DFT results

In the lab, unstrained NaNbO3 (Pbcm) shows a smallest direct gap of 4.45 eV (295 K, spectroscopic ellipsometry).
Task: estimate the WC result for NaNbO3 (Amm2) (-3% [010] uniaxial strain, lateral dimensions fixed).
Answer: computed minimum direct band gap 2.800 eV

Q: What does HSE06 give for K2Zn3N2Te (P6/mmm)?
A: The computed minimum direct band gap is 1.804 eV.

Q: What does PBEsol give for TiSiO4 (I41md)?
A: The computed minimum direct band gap is 1.503 eV.

Q: What does HSE06 give for ordered WSe0.5Te1.5 (P3m1)?
A: The computed minimum direct band gap is 1.352 eV.

Q: What does PBE0@PBE give for Rb2PtCl6 (Fm-3m) (fixed K2PtCl6 cell)?
A: The computed minimum direct band gap is 3.871 eV.

Task: estimate the PBEsol result for ordered ZnS0.5Se0.5 (P3m1).
Answer: computed minimum direct band gap 1.529 eV

Q: What does WC give for Rb2Cu2SeTe (P4mm)?
A: The computed minimum direct band gap is 0.344 eV.

When Ag3AsS3 (R3c) is measured, the smallest direct gap is 2.17 eV (optical absorption).
Task: estimate the HSE06@PBE result for Ag3AsS3 (C2/c).
Answer: computed minimum direct band gap 2.741 eV

Task: estimate the GW (G0W0@PBE) result for ordered Sn0.5Si0.5O2 (Cmmm) (+1.5% biaxial strain in (001), no Poisson relaxation).
Answer: computed minimum direct band gap 3.685 eV

Task: estimate the r2SCAN result for Li2TaVO6 (R3).
Answer: computed minimum direct band gap 2.741 eV

Task: estimate the LDA result for In4BAl3N8 (Cm).
Answer: computed minimum direct band gap 0.759 eV

Experiment gives HfO2 (phase not stated) a smallest direct gap of 5.9 eV.
Task: estimate the B3LYP result for rutile HfO2.
Answer: computed minimum direct band gap 5.945 eV

Q: What does HSE06@PBE give for a freestanding sheet of SnZnTe2 (+3% equibiaxial in-plane strain)?
A: The computed minimum direct band gap is 1.743 eV.

Q: What does HSE06 give for Sr3HfTi2O9 (P4/mmm) (under biaxial strain of +0.8% in the (110) plane)?
A: The computed minimum direct band gap is 3.574 eV.

Q: What does PBEsol give for CaPb2Zr3O9 (Amm2) (-2% uniaxial strain parallel to [010])?
A: The computed minimum direct band gap is 3.318 eV.

When MgGeN2 (Pna21) is measured, the band gap is 4.28 eV (film, optical transmittance).
Q: What does r2SCAN give for wurtzite-derived MgGeN2?
A: The computed minimum direct band gap is 3.348 eV.

Q: What does PBE0 give for CaCd2As2 (P-3m1)?
A: The computed minimum direct band gap is 1.453 eV.

Q: What does r2SCAN0 give for Sr2ZrTiO6 (Fm-3m)?
A: The computed minimum direct band gap is 5.164 eV.

Experiment gives YTaO4 (C2/c) at ambient pressure a band gap of 5.0 eV (transmittance).
Q: What does rev-vdW-DF2 give for YTaO4 (P-4m2) (at 3 GPa)?
A: The computed minimum direct band gap is 2.873 eV.

Experiment gives TlI (Cmcm) a band gap of 2.8 eV.
Q: What does PW91 give for CsCl-type TlI (Pm-3m)?
A: The computed minimum direct band gap is 2.062 eV.

In the lab, RbF (Fm-3m) shows a band gap of 10.3 eV.
Task: estimate the RPBE result for B1 RbF.
Answer: computed minimum direct band gap 5.431 eV

Task: estimate the HSE06+D3(BJ) result for a freestanding sheet of LiCuBr2 (uniaxial strain ε_yy = +0.5%, y in-plane and ⊥ shortest lattice vector).
Answer: computed minimum direct band gap 4.052 eV

Task: estimate the PBE0@PBE result for zinc-blende Si0.5Ge0.5 (F-43m) (+1.6% biaxial strain in (110), no Poisson relaxation).
Answer: computed minimum direct band gap 2.690 eV

Q: What does PBE0@PBE give for TaNbO5 (I4mm)?
A: The computed minimum direct band gap is 3.834 eV.